## rhombohedral VWC₂ (No. 166)
vdW-DF-C09 results
DOS within ~0.2 eV of EF: 0.515 states/eV per atom
mean Fermi speed: 5.738 10⁵ m/s

## w-BN (P63mc)
MS2 results
volume per atom: 5.9 Å³ per atom
lab value: BN (F-43m): volume 5.91 Å³/atom (diffraction)

## orthorhombic CSi₃O₈ (No. 65)
GGA-PBE results
lowest q = 0 optical phonon frequency ν_opt (minus sign if imaginary): -651.7 1/cm
average high-frequency dielectric constant: 4.336

## orthorhombic Sc₂GaN₃ (No. 71), constrained to the Sc₂InN₃ lattice
MACE-MPA-0 (machine-learned potential) results
lowest q = 0 optical phonon frequency ν_opt (minus sign if imaginary): -91.93 1/cm

## orthorhombic NiCo₂Si₆ (No. 71)
PW91 results
volume per atom: 13.1 Å³ per atom

## trigonal In₂GaP₃ (No. 156)
PET-OMAD-S (machine-learned potential) results
compression modulus: 68 GPa

## NaPSeTe (P3m1), at 3 GPa
GGA-PBEsol results
ΔV/V0: -8.324 %

## orthorhombic Na₃AgS₂ (No. 72)
GGA-PBEsol results
unit-cell parameter a: 6.356 Å
b-axis length: 12.44 Å
lattice constant c: 6.906 Å
theoretical density: 2.931 g/cm^3
mean NN distance: 2.556 Å
shortest S–neighbor distance in the first coordination shell: 2.357 Å
lab value: a = 6.38, b = 12.581, c = 6.896 Å (diffraction, on the paper's own axes)